| compound | symmetry | case | method | remark | result | experiment |
|---|---|---|---|---|---|---|
| cubic Zn₃Ti₃N | Fd3̄m, #227 | vanadium dopant on a titanium site, substituted fraction x = 1/12 | PET-OMat-S (machine-learned potential) | - | energy of substitution 0.68 eV | - |
| (112̄0)-oriented rhombohedral ordered AlP₀.₄Sb₀.₆ surface | R3m, #160 | 4.2 Å slab | PBEsol | - | electron affinity (EA) 3.79 eV | - |
| (010)-oriented monoclinic Cs₂TeO₂F₄ surface | C2/m, #12 | 9.4 Å slab | HSE06 | - | ionisation energy 7.28 eV | - |
| (101̄1)-oriented rhombohedral Cu₈Ag surface | R3̄, #148 | 7.6 Å slab | SevenNet-l3i5 (machine-learned potential) | - | surface energy γ 1.57 J/m^2 | - |
| orthorhombic Sn₂In₆Ag₃Au₅ | Pmm2, #25 | neutral gold antisite on the indium site (site 4 of 4), 32-atom supercell, elemental reference states | HSE06 | doubtful: it includes the strain energy of another functional's geometry | formation energy E_f 0.64 eV | - |
| (100)-oriented orthorhombic CuPd₃Fe surface | Cmcm, #63 | 5.8 Å slab | HSE06 | - | calculated band gap E_g 0.00 eV | - |
| (112̄0)-oriented LiNbO3-type SnMgO₃ surface | - | 5.3 Å slab | LDA | - | ionisation energy 6.44 eV | - |
| In3Au6BiSb2 | Cm | - | SevenNet-l3i5 (machine-learned potential) | - | Hill-averaged shear modulus G_H 10.15 GPa; VRH-averaged elastic modulus E 29.08 GPa; maximum phonon frequency at Γ (simulation cell) 130.7 1/cm; InAu₂Sb–InAu₂Bi mixing energy (R3m endmembers as reference) 0.187 meV/atom; Poisson's ratio ν_H in the Hill approximation 0.432; speed of sound (longitudinal, polycrystalline) 2.748 km/s | - |
| orthorhombic Cu₅NiCo₂ | Pmm2, #25 | - | r2SCAN+rVV10 | - | near-Fermi-level density of states (DOS, window half-width ≈ 0.4 eV) 0.618 states/eV per atom; spin polarisation in the vicinity of the Fermi level -35.86 %; largest atomic spin magnetic moment 1.909 μ_B | - |
| V4InGaC2 | P-6m2 | (11-20) surface, 7.4 Å film | HSE06 | - | work function Φ 3.76 eV | - |
| Cd7Se3Te4 | R3m | As substituting for Te (site 1 of 4), 1 in 12 | MS1 | doubtful: it includes the strain energy of another functional's geometry | energy of substitution 1.47 eV | - |
| tetragonal La₂SrS₂F₄ | I4/mmm, #139 | - | HSE06 | - | calculated E_g^dir 2.716 eV | - |
| (100)-oriented tetragonal Cu₂SrAsSb surface | P4/nmm, #129 | 6.6 Å slab | HSEsol | - | near-Fermi-level density of states (DOS, window half-width ≈ 0.2 eV) 0.330 states/eV per atom | - |
| orthorhombic Au₂Cs₄AsP | Amm2, #38 | - | HSE06 | - | Debye temperature from elastic constants 94.33 K | - |
| tetragonal Ga₂SiS | I4̄2d, #122 | germanium dopant on a gallium site, substituted fraction x = 1/20 | vdW-DF2 | doubtful: it includes the strain energy of another functional's geometry | energy of substitution 1.28 eV | - |
| InGa4As4Sb | Imm2 | (100) surface, 6.2 Å film | PBEsol | doubtful | work function Φ 4.73 eV | - |
| PtNiCuAl3 | P3m1 | neutral Cu-on-Pt antisite, 36-atom cell, from the pure elements | PBEsol | - | formation energy E_f 1.71 eV | - |
| Cu2HgSiSe4 | Pmn21 | Nb substituting for Si, 1 in 4 | r2SCAN+rVV10 | - | net magnetic moment of the simulation cell (spin only) 0.999 μ_B; largest atomic spin magnetic moment 0.601 μ_B | - |
| (010)-oriented monoclinic Zn₃Hg₂S₄Se surface | Cm, #8 | 3.9 Å slab | HSE06 | - | calculated band gap E_g 2.92 eV | - |
| Cd2Zn4S3Se3 | Pmm2 | neutral Se vacancy (site 2 of 3), 24-atom cell | r²SCAN | - | average displacement of first-nearest-neighbor atoms away from the defect site -0.216 Å; displacement d_max of the most displaced host atom 0.929 Å | - |
| chalcopyrite CuGaSe2 | I-42d | Cd substituting for Cu, 1 in 10 | PET-MAD-S 1.6+D3(BJ) (machine-learned potential) | - | energy of substitution -0.21 eV | - |
| ScInGaN3 | C2/m | Cd substituting for Ga (site 1 of 2), 1 in 4 | LDA | doubtful: it includes the strain energy of another functional's geometry | energy of substitution 2.81 eV | - |
| rhombohedral CuK₅Sb₂ | R3̄m, #166 | - | PET-OMat-S (machine-learned potential) | - | volume 36.8 Å³ per atom | - |
| (110)-oriented orthorhombic RhGdSi surface | Pnma, #62 | 3.7 Å slab | HSE06 | - | work function Φ 3.30 eV | - |
| orthorhombic CsB₃H₈ | Cmcm, #63 | neutral boron vacancy (3-fold site), 72-atom supercell, elemental reference states | SevenNet-0+D3(BJ) (machine-learned potential) | doubtful: a label or description may not fit the structure that was computed | formation energy E_f 0.73 eV | - |
| orthorhombic WO₃ | P2₁2₁2₁, #19 | fluorine dopant on an oxygen site (site 3 of 3), substituted fraction x = 1/24 | HSE06 | - | calculated largest eigenvalue gap in the neighborhood of the Fermi level 2.289 eV; calculated occupied-unoccupied gap 0.000 eV | undoped WO3 (phase not stated): band gap 2.7 eV (indirect, approximate) |
| (001)-oriented tetragonal Au₄Nb surface | I4/mmm, #139 | 10.2 Å slab | OFR2 | - | calculated band gap E_g 0.00 eV | - |
| Ta4NbMo2 | Cmmm | - | rev-vdW-DF2 | - | near-Fermi-level density of states (DOS, window half-width ≈ 0.4 eV) 0.919 states/eV per atom | - |
| (001)-oriented monoclinic GeO₂ surface | C2/m, #12 | 6.0 Å slab | AM05 | - | electron affinity (EA) 5.35 eV | - |
| rhombohedral DyLiSe₂ | R3̄m, #166 | - | PBEsol | - | unit-cell edge length a 4.009 Å; c-axis lattice parameter 19.11 Å | - |
| Mg2Cu | Fddd | (010) surface, 8.9 Å film | EAM (force field) | - | surface energy γ 0.65 J/m^2 | - |
| (010)-oriented orthorhombic Cr₂B surface | Fddd, #70 | 7.3 Å slab | HSE06 | - | calculated band gap E_g 0.00 eV | bulk Cr2B (Fddd): band gap 0 eV (a metal, no gap) |